CaZnO₂ in P3m1, #156 (-3% biaxial strain in the (11-20) plane) was studied in rigid-ion Morse (force field), where its mean atomic volume equals 14.8 Å^3/atom.
As measured, unstrained MoSi2 (I4/mmm) has a volume of 13.42 Å³/atom (diffraction). C11b MoSi₂ (+2% biaxial strain in the (110) plane) was studied in CHGNet 0.3.0 (machine-learned potential), where its mean atomic volume equals 13.8 Å^3/atom.